Simulation summary

Zr4CrZn3 (space group P4/mmm, tetragonal) | MACE-MPA-0 (machine-learned potential) | bulk modulus 102 GPa
TiFe6Sn6 (space group P6/mmm), neutral Sn vacancy (site 1 of 3), 39-atom cell | PBEsol+DMFT (remark: not the ground state) | largest lasting moment of a d shell in the paramagnet 1.840 μB | largest instantaneous moment of a d shell 2.345 μB
Ga3AlP2Sb2 (space group R3m), Cd substituting for Ga (site 1 of 3), 1 in 12 | GGA-PBEsol | density of states within about 0.4 eV of the Fermi level 0.117 states/eV per atom
ThSi2 (space group P6/mmm) | r2SCAN+SOC | volume 20.4 Å³/atom; vs experiment: volume = 19.35 Å³/atom (diffraction)
Hf2NiAl3 (space group P63/mmc, hexagonal), Zr_Hf defect, on 1 of 12 sublattice sites | GGA-PBEsol | substitution energy -0.15 eV
Mg2RuPt9 (space group P4/mmm, tetragonal), Fe_Ru defect, on 1 of 4 sublattice sites | GGA-PBEsol | density of states within about 0.4 eV of the Fermi level 0.884 states/eV per atom | spin polarisation near the Fermi level -1.01 % | net spin moment of the cell 4.537 μB | largest spin moment on one atom 3.274 μB
HfTiRu (space group Cmcm, orthorhombic) | r2SCAN meta-GGA | mean distance from Ti to its 14 nearest neighbours 2.999 Å
Ba2LuBiO6 (space group R-3, rhombohedral) | r2SCAN meta-GGA | calculated widest gap near the Fermi level 2.238 eV | calculated gap between filled and empty levels 2.238 eV
ScAuGa (space group P63/mmc, hexagonal) | PET-OMat-S (machine-learned potential) | formation energy -0.73 eV/atom
KNa2CrO4 (space group I-42m), (100) surface, 8.6 Å film | HSE06 hybrid DFT (remark: doubtful: it includes the strain energy of another functional's geometry) | surface energy 0.48 J/m2
B20 NiSi (space group P213), Pb substituting for Ni, 25% Pb | r2SCAN meta-GGA | density of states within about 0.4 eV of the Fermi level 0.484 states/eV per atom
Rh4PdGa5 (space group P4/mmm, tetragonal) | PET-OMat-S (machine-learned potential) | shear modulus (Hill average) 51.76 GPa | Young's modulus (Hill average) 140.5 GPa | elastic constant C11 240.9 GPa | elastic constant C12 109.6 GPa | elastic constant C13 144.2 GPa | elastic constant C33 197.7 GPa
(110) Nb2Mo2CN3 surface (space group P2/m, monoclinic), t_film = 12.7 Å | r2SCAN meta-GGA | surface energy 2.47 J/m2
Sc4RuIr3 (space group I4/mmm, tetragonal), Hf_Sc defect, on 1 of 16 sublattice sites | GGA-PBEsol | density of states within about 0.4 eV of the Fermi level 0.263 states/eV per atom
YScPd4Sn2 (space group R-3m), (11-20) surface, 6.9 Å film | r2SCAN meta-GGA | surface energy 1.17 J/m2
NaMgSb (space group P4/nmm, tetragonal) | SevenNet-l3i5 (machine-learned potential) | formation energy -0.52 eV/atom
GaAl3N3P (space group Cm) | r2SCAN meta-GGA | density of states within about 0.4 eV of the Fermi level 0.087 states/eV per atom
cadmium(II) sulfide (CdS) (space group R3m, rhombohedral), (11-20) slab, t_film = 4.1 Å | PET-OMAD-S+D3(BJ) (machine-learned potential) | surface energy 0.56 J/m2
Mo3B2 (space group P4/mbm, tetragonal), Li_Mo defect (12-fold site), on 1 of 18 sublattice sites | r2SCAN meta-GGA (remark: doubtful) | substitution energy -0.20 eV
Ba4CaTe5 (space group R-3m), (11-20) surface, 4.8 Å film | HSE06 hybrid DFT | ionization energy 4.93 eV
(110) CoNi2B surface (space group Cmcm, orthorhombic), t_film = 7.8 Å | r2SCAN meta-GGA | net magnetic moment 0.50 μB/atom
(11-20) Zr4SnPN2 surface (space group P-6m2, hexagonal), t_film = 6.7 Å | r2SCAN meta-GGA | work function 3.45 eV
(110) Nb5C2 surface (space group C2/c, monoclinic), t_film = 10.0 Å | GGA-PBEsol | surface energy 3.00 J/m2
(100) NaCd2InS4 surface (space group I-42m, tetragonal), t_film = 9.0 Å | HSE06 hybrid DFT | calculated band gap 2.36 eV
TiNb5Co4Ni2 (space group Imm2) | PET-OMat-S (machine-learned potential) | formation energy -0.16 eV/atom
Hf4TiSSe9, neutral V_Hf defect (site 1 of 4) in a sheet, periodic cell with 30 atoms | HLE17 (remark: doubtful) | work function 7.31 eV
Zr7C2N5 (space group P-1, triclinic), neutral H_i defect, relative to the pure elements, supercell of 28 atoms | HSE06 hybrid DFT (remark: doubtful: it includes the strain energy of another functional's geometry) | formation energy 1.41 eV
ScRh3B4 (space group P63/m, hexagonal), neutral V_Sc defect, periodic cell with 32 atoms | r2SCAN+SOC | density of states within about 0.4 eV of the Fermi level 0.258 states/eV per atom
Au3In4Sb2 (space group Immm, orthorhombic) | r2SCAN meta-GGA | volume 24.7 Å³/atom
Li2RaGeSe4 (space group I-42m), (100) surface, 3.5 Å film | MS0 (remark: doubtful: it includes the strain energy of another functional's geometry) | surface energy 0.38 J/m2
Ni6InSb (space group P-6m2, hexagonal), neutral Sb_Ni defect (site 1 of 2), relative to the pure elements, supercell of 24 atoms | HSE06 hybrid DFT (remark: doubtful: it includes the strain energy of another functional's geometry) | formation energy 0.97 eV
Hg3ZrSe2Br6 (space group P21/c, monoclinic), Al_Hg defect (site 1 of 2), x_Al = 16.7% | DD-r2SCANH | calculated widest gap near the Fermi level 1.874 eV | calculated gap between filled and empty levels 1.538 eV | net spin moment of the cell 1 μB | largest spin moment on one atom 0.715 μB